{"compound": "W5Mo4", "space_group": "I4/mmm, #139", "method": "r²SCAN", "lattice constant a [angstrom]": 9.481, "length of lattice vector c [angstrom]": 3.162, "density [g/cm3]": 15.23, "mean nearest-neighbor separation [angstrom]": 2.736, "smallest first-neighbour distance of molybdenum [angstrom]": 2.736, "longest Mo–X distance (X = first-shell neighbor) [angstrom]": 2.738}
{"compound": "CaScNi2Al4", "space_group": "Amm2", "method": "MS2", "mean density of states in a window of roughly ±0.2 eV centred on E_F [states/eV per atom]": 0.494}
{"compound": "KMg2BO3Br2", "space_group": "R32", "method": "r²SCAN", "mean atomic volume [Å³/atom]": 23.1}
{"compound": "Ti2NbIr", "space_group": "P42/mmc, #131", "method": "DFT-LDA", "calculated band-gap energy [eV]": 0.00}
{"compound": "Zr5TiSn2", "space_group": "I4/mmm", "method": "HSE", "mean density of states in a window of roughly ±0.4 eV centred on E_F [states/eV per atom]": 0.912, "G_VRH [GPa]": 49.60, "Young's modulus (Voigt–Reuss–Hill average) [GPa]": 129.1, "highest Gamma-point phonon wavenumber of the calculated cell [cm⁻¹]": 198.7, "formation energy referenced to the Pm-3m phases of Ti3Sn and Zr3Sn [meV atom⁻¹]": 20.93, "Poisson's ratio (Hill)": 0.301}
{"compound": "CrIr3", "space_group": "R-3m, #166", "method": "GGA-PBEsol", "mean density of states in a window of roughly ±0.4 eV centred on E_F [states/eV per atom]": 0.749, "spin polarisation near the Fermi level [%]": 35.37, "highest Gamma-point phonon wavenumber of the calculated cell [cm⁻¹]": 245.2}
{"compound": "ordered CuSn0.5Ge0.5O3", "space_group": "Pmm2, #25", "method": "r2SCAN+D3(BJ)", "remark": "not the ground state", "mean atomic volume [Å³/atom]": 11.9}
{"compound": "GeIn2S2Te2", "space_group": "R3m", "system": "on the lattice of SnIn2S2Te2", "method": "HISS", "mean density of states in a window of roughly ±0.2 eV centred on E_F [states/eV per atom]": 0.200}
{"compound": "ordered CuIn0.5Al0.5Se2", "space_group": "I-4, #82", "system": "+1.5% biaxial strain in the (001) plane", "method": "GGA-PBEsol", "remark": "without LO-TO splitting", "highest optical phonon frequency at Γ [cm⁻¹]": 335}
{"compound": "Bi2OS2", "space_group": "Ibam, #72", "system": "+4.5% shear strain between [100] and [001]", "method": "r²SCAN", "average high-frequency dielectric constant": 10.51, "static refractive index n(0) averaged over directions": 3.242}
{"compound": "ordered Cd0.25Zn0.75Te", "space_group": "Pmm2, #25", "method": "sX-LDA", "calculated lowest direct bandgap [eV]": 1.701}
{"compound": "GaTe", "space_group": "R-3m, #166", "system": "-0.75% uniaxial strain along [11-20]", "method": "HSE06+D3(BJ)", "calculated lowest direct bandgap [eV]": 1.327, "strain energy [meV atom⁻¹]": 0.419, "σ_uniaxial (tensile > 0) [GPa]": -0.600, "observed": "GaTe (P63/mmc): smallest direct gap = 1.45 eV (film, optical transmission)"}
{"compound": "TlGaAl3As5", "space_group": "Imm2, #44", "method": "GGA-PBEsol", "wavenumber of the lowest-lying optical phonon at the Brillouin zone centre (negative if imaginary) [cm⁻¹]": 34.59}
{"compound": "La2TeSeCl2", "space_group": "Pmm2, #25", "method": "HSE06+D3(BJ)", "highest Gamma-point phonon wavenumber of the calculated cell [cm⁻¹]": 220.3}
{"compound": "Ti4V2CN5", "space_group": "P3m1, #156", "method": "HSE", "calculated band-gap energy [eV]": 0.00}
{"compound": "Hf4AuN2S", "space_group": "P-6m2, #187", "method": "r²SCAN", "ρ_ab (phonon-limited, 300 K) [μΩ-cm]": 34.35, "phonon resistivity ρ_ph parallel to c at T = 300 K [μΩ-cm]": 90.66, "electron-phonon coupling constant λ": 0.463, "mean free path l_e of conduction electrons at 300 K [nm]": 5.407}
{"compound": "CaMn2Sb2", "space_group": "P21/m, #11", "system": "on the lattice of CaMn2Bi2", "method": "MS0", "calculated band-gap energy [eV]": 0.00}
{"compound": "Sr2CdAsSb", "space_group": "Cmc21, #36", "method": "GGA-PBEsol", "K_0 [GPa]": 40}
{"compound": "TaW2Mo", "space_group": "Pm, #6", "method": "r²SCAN", "electron-phonon coupling constant λ": 0.172, "mean free path l_e of conduction electrons at 300 K [nm]": 26.34}
{"compound": "In3AlO6", "space_group": "P-6m2", "system": "+0.8% uniaxial strain along [11-20]", "method": "HSE", "mean atomic volume [Å³/atom]": 12.2}
{"compound": "D022 TaPd3", "space_group": "I4/mmm", "system": "+3% biaxial strain in the (001) plane, other dimensions held", "method": "HSE", "mean density of states in a window of roughly ±0.2 eV centred on E_F [states/eV per atom]": 0.296, "avg. Fermi velocity v_F [10⁵ m/s]": 6.519, "strain energy [meV atom⁻¹]": 40.05, "average of the two in-plane principal stresses (tension taken as positive) [GPa]": 13.10}
{"compound": "Rb2KCl3", "space_group": "P-3m1, #164", "method": "PET-MAD-S 1.6 (machine-learned potential)", "K_0 [GPa]": 17}
{"compound": "ScTi2Al4", "space_group": "I4/mmm, #139", "method": "r²SCAN", "formation energy [eV atom⁻¹]": -0.45}
{"compound": "rutile IrO2", "system": "-3% uniaxial strain along [001]", "method": "HSE", "calculated band-gap energy [eV]": 0.00, "observed": "unstrained IrO2 (rutile, P42/mnm): band gap = 0 eV (metallic, no gap)"}
{"compound": "BeSnPAs", "space_group": "I212121, #24", "method": "optPBE-vdW", "electron band mass [m₀]": 0.32}
{"compound": "LiInSSe", "space_group": "I212121, #24", "method": "SevenNet-0 (machine-learned potential)", "formation energy [eV atom⁻¹]": -0.91}
{"compound": "ordered SiMo0.5W0.5O5", "space_group": "P-1, #2", "method": "HSE", "mean atomic volume [Å³/atom]": 12.8}
{"compound": "BeHg2Zn2S5", "space_group": "R3m, #160", "method": "r²SCAN", "electron band mass [m₀]": 0.16}
{"compound": "ordered Sr1.5Ca1.5Ga2As4", "space_group": "C2, #5", "method": "HISS", "harmonic average of the effective mass of holes over crystal directions [m₀]": 0.266, "formation energy referenced to the C2/c phases of Ca3Ga2As4 and Sr3Ga2As4 [meV atom⁻¹]": 5.681}
{"compound": "Pd2PtAu", "space_group": "P4/mmm", "method": "EAM (force field)", "wavenumber of the lowest-lying optical phonon at the Brillouin zone centre (negative if imaginary) [cm⁻¹]": 63.54}
{"compound": "ordered Si0.25Ge0.75S2", "space_group": "P1, #1", "method": "r2SCAN+D3(BJ)", "formation energy [eV atom⁻¹]": -0.56}
{"compound": "ZnSe", "space_group": "R3m, #160", "system": "+2% biaxial strain in the (0001) plane", "method": "PET-OMat-S (machine-learned potential)", "remark": "without LO-TO splitting", "highest optical phonon frequency at Γ [cm⁻¹]": 221, "observed": "unstrained ZnSe (zincblende, F-43m): highest zone-centre phonon = 207 cm⁻¹ (Raman scattering)"}